Calculated properties

When YScBN3 (space group C2/m) is calculated with MS2, the orientationally averaged effective hole mass (harmonic average) is 1.226 m0.
We ran revPBE on Sn2Ge2SeTe3 (space group Cm) (-3% uniaxial strain along [001]) and found that its orientationally averaged effective hole mass (harmonic average) is 0.314 m0.
When the aluminum molybdenum carbide AlMoC2 (space group R-3m) (at 9 GPa) is calculated with DFT-PBE, the unit cell dimension a is 2.959 Å, the length of lattice vector c is 15.27 Å, the density ρ is 6.323 g/cm^3, the mean nearest-neighbor separation is 2.120 Å and the mean bond length between the Al site and its 6 nearest neighbours is 2.110 Å.
When ordered Cd0.5Zn0.5O (space group P3m1) (at 20 GPa) is calculated with DFT (LDA), the volume per atom is 11.9 Å³/atom.
We ran DFT-PBE on the tin germanide Sn4Ge3 (space group C2/m) (-1.2% biaxial strain in the (010) plane) and found that its volume per atom is 25.2 Å³/atom.
When the Ni-Cu compound NiCu (space group Pm-3m) is calculated with DFT-PBE (remark: doubtful: it includes the strain energy of another functional's geometry), the E − E(P4/mmm) is 37.49 meV atom⁻¹.
When HfTa2ZrSi4 (space group Pmm2) (+3% biaxial strain in the (001) plane) is calculated with SCAN, the DOS within ~0.2 eV of EF is 0.359 states/eV per atom.
We ran PBE+U on the Gd-Pd-Au compound Gd6Pd7Au (space group R-3) and found that its unit cell dimension a is 13.54 Å and its length of lattice vector c is 5.787 Å.
We ran DFT-PBE on In2PN (space group P3m1) and found that its lowest zone-centre optic mode frequency (negative when imaginary) is 61.20 cm-1.
When TaRuN2 (space group P-6) is calculated with DFT-PBEsol, the unit cell dimension a is 5.118 Å, the length of lattice vector c is 5.718 Å, the density ρ is 11.91 g/cm^3 and the mean nearest-neighbor separation is 2.023 Å.
When ZnGeN2 (space group P3m1) is calculated with DFT (LDA), the lowest zone-centre optic mode frequency (negative when imaginary) is 125.2 cm-1.
When GaN (P63mc) is measured, the volume is 11.52 Å³/atom (diffraction). When beta-GaN is calculated with DFT-r2SCAN, the volume per atom is 11.4 Å³/atom.
When ReSSe (space group R3m) is calculated with PBE+D3(BJ), the ΔHf is -0.24 eV/atom.
Experiment gives FeP (Pnma) a volume of 11.80 Å³/atom (diffraction). When MnP-type FeP (space group Pnma) is calculated with DFT-r2SCAN, the volume per atom is 11.3 Å³/atom.
We ran DFT-r2SCAN on 1T-CrS2 and found that its total magnetic moment per atom is 0.71 μ_B/atom.
When the titanium molybdenum phosphide TiMoP (space group Pmn21) is calculated with DFT-PBEsol, the DOS within ~0.4 eV of EF is 0.576 states/eV per atom.
We ran PBE+D3(BJ) on SnO (space group Pmn21) (+1% uniaxial strain along [001]) (remark: doubtful) and found that its lattice constant b is 5.706 Å and its length of lattice vector c is 3.906 Å.
We ran PET-MAD-S 1.6 (machine-learned potential) on ordered Sn0.2Si0.3Ge0.5 (space group I-4m2) and found that its bulk modulus K is 65 GPa.
When the iridium platinum nickel silicide IrPt2NiSi4 (space group Pm) is calculated with DFT-PBE, the DOS within ~0.2 eV of EF is 0.252 states/eV per atom.
We ran DFT-PBE on ordered Sc0.75In0.25N (space group C2/m) (C2/m order with 46% unlike pairs) and found that its calculated band gap is 0.69 eV.
We ran DFT (LDA) on Ge2Ga2Te5 (space group P-3m1) (remark: doubtful: it includes the strain energy of another functional's geometry) and found that its ΔHf is -0.12 eV/atom.
When the Cu-Ga compound CuGa (space group Pm-3m) is calculated with DFT-PBEsol, the DOS within ~0.2 eV of EF is 0.354 states/eV per atom and the average Fermi velocity is 10.51 10⁵ m/s.
We ran DFT-r2SCAN on Pb2ZrHfO6 (space group Pmm2) (remark: doubtful: it includes the strain energy of another functional's geometry) and found that its ΔHf is -2.82 eV/atom.
We ran AM05 on YCrO3 (space group Pnma) (spins alternating (010) planes) (remark: doubtful: it includes the strain energy of another functional's geometry) and found that its energy difference ΔE relative to the ferromagnetically initialised solution is -17.51 meV per Cr atom.
We ran DFT-PBEsol on Ba2F2ClI (space group P4mm) (+1% uniaxial strain along [110]) and found that its volume per atom is 26.2 Å³/atom.
We ran GLLB-SC on hexagonal Na3Sb (space group P63/mmc) and found that its orientationally averaged effective hole mass (harmonic average) is 0.451 m0.
When the Ti-V compound Ti2V (space group P-6m2) is calculated with SevenNet-0 (machine-learned potential), the lowest zone-centre optic mode frequency (negative when imaginary) is -93.72 cm-1.
When K2NaCl3 (space group I4/mmm) (-1% biaxial strain in the (001) plane) is calculated with DFT-PBE, the orientationally averaged effective hole mass (harmonic average) is 1.899 m0, the energy relative to the unstrained structure is 1.464 meV atom⁻¹ and the average of the two in-plane principal stresses (tension taken as positive) is -0.474 GPa.
We ran WC on the barium zirconium lead oxide Ba2ZrPbO6 (space group Fm-3m) (+1.5% biaxial strain in the (111) plane) and found that its calculated band gap is 2.03 eV.
When YTiAl2O6 (space group I-42m) (on the lattice of YLuAl2O6) is calculated with DFT-PBE, the calculated band gap is 0.00 eV.
We ran DFT-PBEsol on the hafnium zirconium nitride HfZr5N6 (space group Cm) (-1.6% biaxial strain in the (001) plane) and found that its volume per atom is 11.5 Å³/atom.
When the scandium gallium aluminum nitride ScGaAl2N4 (space group P3m1) is calculated with DFT (LDA), the calculated Eg (direct) is 2.905 eV.